CsDyS2 (P63/mmc): calculated and measured properties

### Lattice constant a
| source | value | notes |
|---|---|---|
| DFT-PBEsol | 4.034 Å | calculated |
| experiment | 4.059 Å | - |

### Lattice constant c
| source | value | notes |
|---|---|---|
| DFT-PBEsol | 15.8 Å | calculated |
| experiment | 15.98 Å | - |